When Li₂TlPO₄ [I-42m] (-1% uniaxial strain along [100]) is calculated with hybrid DFT (HSE06), the atomic volume is 12.6 Å3/atom.

When Ba₂TlNbO₆ [Fm-3m] is calculated with hybrid DFT (HSE06), the atomic volume is 14.8 Å3/atom.

When TaRh₂ [Cmcm] (-2.4% biaxial strain in the (010) plane) is calculated with r2SCAN+SOC, the atomic volume is 14.7 Å3/atom.

When CaRhN [P4₂/mmc] is calculated with AM05, the atomic volume is 15.8 Å3/atom.

When Sr₂AuSb [Fm-3m] is calculated with DFT (r2SCAN), the atomic volume is 30.6 Å3/atom.

We ran PET-OMAD-S (machine-learned potential) on ZrTi₂Si₂ [P4/mbm] and found that its atomic volume is 15.9 Å3/atom.

When InTlSe₂ [R3m] is calculated with DFT (LDA), the atomic volume is 24.7 Å3/atom. In the lab, InTlSe2 (I4/mcm) shows a volume of 27.77 Å³/atom (diffraction).

We ran hybrid DFT (HSE06) on Au₂AgPdIn₂ [P-4m2] and found that its atomic volume is 21.5 Å3/atom.

We ran Stillinger-Weber (force field) on ordered CdS₀.₄Se₀.₆ [I-4m2] and found that its atomic volume is 26.5 Å3/atom.

We ran DFT (PBEsol) on Sc5Ir [C2/m] and found that its atomic volume is 21.3 Å3/atom.

We ran DFT (PBEsol) on PdCo₂InSb [P3m1] and found that its atomic volume is 15.9 Å3/atom.

When Al₃P₂As [Imm2] (-0.8% biaxial strain in the (001) plane) is calculated with DFT (r2SCAN), the atomic volume is 21.1 Å3/atom.

We ran DFT (PBEsol) on CaMgCu [I4mm] and found that its atomic volume is 21.7 Å3/atom.

We ran DFT (PBEsol) on Al₅N₂P₃ [R3m] and found that its atomic volume is 16.1 Å3/atom.

When L12 zirconium trialuminide is calculated with DFT (PBEsol), the atomic volume is 16.8 Å3/atom. In the lab, ZrAl3 (I4/mmm) shows a volume of 17.26 Å³/atom (diffraction).

We ran DFT (r2SCAN) on GaSbNP [P3m1] and found that its atomic volume is 19.0 Å3/atom.

We ran SevenNet-0 (machine-learned potential) on Sr₄RuN₄ [C2/c] and found that its atomic volume is 18.9 Å3/atom.

When ordered Si₀.₅Ge₀.₅ [Imm2] (at 0.5 GPa) is calculated with DFT (r2SCAN), the atomic volume is 22.4 Å3/atom.

When ordered MgS₀.₄Te₀.₆ [I-4m2] is calculated with DFT (r2SCAN), the atomic volume is 28.8 Å3/atom.

We ran rMS-RPBEl on PdNi₂Tl [P4/mmm] and found that its atomic volume is 14.4 Å3/atom.

We ran HSE06+D3 on chlorotrifluoromethane [Cmc2₁] (at 6 GPa) and found that its atomic volume is 12.3 Å3/atom.

We ran DFT (PBEsol) on Ti4Zn [I4/mmm] (-1.2% biaxial strain in the (100) plane) and found that its atomic volume is 15.8 Å3/atom.

We ran PET-MAD-S 1.6 (machine-learned potential) on AlGaV₂O₈ [Cm] and found that its atomic volume is 11.0 Å3/atom.

When LaTlSTe [R3m] is calculated with optB88-vdW, the atomic volume is 33.5 Å3/atom.

We ran DFT (PBEsol) on ordered Ga₀.₂Al₀.₈N [Immm] (at 6 GPa) and found that its atomic volume is 8.3 Å3/atom.

When Ga₃AlAs₂Sb₂ [R3m] (+2% uniaxial strain along [1-100]) is calculated with MACE-MPA-0 (machine-learned potential), the atomic volume is 27.0 Å3/atom.

We ran optPBE-vdW on ScNiSi [P-62m] and found that its atomic volume is 14.9 Å3/atom. When ScNiSi (Pnma) is measured, the volume is 14.81 Å³/atom (diffraction).

When magnesium cyanamide [R-3m] (-1% uniaxial strain along [11-20]) is calculated with DFT (r2SCAN), the atomic volume is 10.7 Å3/atom.

We ran hybrid DFT (HSE06) on hcp copper and found that its atomic volume is 12.0 Å3/atom. Measurements on Cu (Fm-3m) find a volume of 11.81 Å³/atom (diffraction).

When NiPd₄Bi [C2/m] is calculated with DFT (PBEsol), the atomic volume is 15.4 Å3/atom.

When InLaPt₂Al₂ [P-3m1] is calculated with hybrid DFT (HSE06), the atomic volume is 20.2 Å3/atom.

We ran HSE06+D3(BJ) on iodyl fluoride [Cc] (+2% biaxial strain in the (010) plane) (remark: doubtful: it relaxed to a cell whose proportions differ from the given one's by over 8%) and found that its atomic volume is 16.0 Å3/atom.